Computed values

compound  symmetry  case  measured  method  remark  result
CdZnTe2  P-4m2  +0.8% uniaxial strain along [001]  -  PBE  -  electron band mass 0.06 mₑ
rhombohedral K2TaNbO6  R3m, no. 160  +4.5% biaxial strain parallel to (0001)  -  PBE  -  ΔE vs. the undeformed cell 38.59 meV/atom; mean in-plane stress σ∥ (positive = tensile) 9.580 GPa
cubic BaSrZr2O6  Fm-3m, no. 225  -  -  MACE-MPA-0 (machine-learned potential)  without LO-TO splitting  highest optical phonon frequency at Γ 780 cm-1
monoclinic NaInPCl  P2/m, no. 10  P = 3 GPa  -  PBEsol  doubtful  DOS within ~0.4 eV of EF 0.218 states/eV per atom
monoclinic WTi3Si2Ge2  Pm, no. 6  -  -  SevenNet-0 (machine-learned potential)  doubtful: it relaxed to a cell whose proportions differ from the given one's by over 8%  V/N 15.9 Å³ per atom
Zn2STe  P3m1  -2.25% biaxial strain in the (11-20) plane  -  Stillinger-Weber (force field)  without LO-TO splitting  highest optical phonon frequency at Γ 430 cm-1
Na4Fe3ZnAs4  Pmm2  +1% uniaxial strain along [100]  -  PBE  -  a 3.979 Å; lattice parameter b 7.916 Å; c 7.265 Å; mass per unit volume 4.532 g/cm³; avg. NN distance rNN 2.631 Å; smallest first-neighbour distance of iron 2.413 Å
trigonal HgZn2SeTe2  P3m1, no. 156  +3% biaxial strain parallel to (10-10)  -  r2SCAN  -  ΔE vs. the undeformed cell 13.40 meV/atom; mean in-plane stress σ∥ (positive = tensile) 2.424 GPa
orthorhombic PbSi2C3  Imm2, no. 44  +2.4% uniaxial deformation along [010], cell otherwise fixed  -  mBJ  -  direction-averaged hole mass mh (harmonic mean) 0.845 mₑ
cubic perovskite cesium magnesium fluoride  -  -  -  GW (G0W0 from PBE)  -  theoretical smallest direct gap 10.50 eV
SrCaTi2O6  Fm-3m  -  -  PBEsol  -  mass per unit volume 4.560 g/cm³; avg. NN distance rNN 2.098 Å; a 7.749 Å; mean distance d_avg of the 12 nearest atoms from the Ca site 2.740 Å
monoclinic MgZn3O4  Pm, no. 6  -  -  rigid-ion Morse (force field)  -  V/N 11.8 Å³ per atom
trigonal RuCoNi  P3m1, no. 156  -  -  rSCAN  -  net magnetization 0.98 μB/atom
orthorhombic TiVO4  Cmmm, no. 65  -  -  PBEsol  -  mass per unit volume 4.458 g/cm³; avg. NN distance rNN 1.925 Å; a 6.455 Å; lattice parameter b 6.514 Å; c 2.884 Å; mean distance d_avg of the 6 nearest atoms from the V site 1.925 Å
trigonal platinum disulfide (PtS2)  P-3m1, no. 164  -  volume = 18.26 Å³/atom (diffraction)  PBE+D3(BJ)  -  V/N 17.3 Å³ per atom
monoclinic Mo4S5Se3  Pm, no. 6  -1.6% biaxial strain parallel to (001)  -  PBE+D3(BJ)  -  a 5.440 Å; lattice parameter b 3.145 Å; c 12.44 Å; mass per unit volume 6.094 g/cm³; avg. NN distance rNN 2.418 Å; smallest first-neighbour distance of selenium 2.509 Å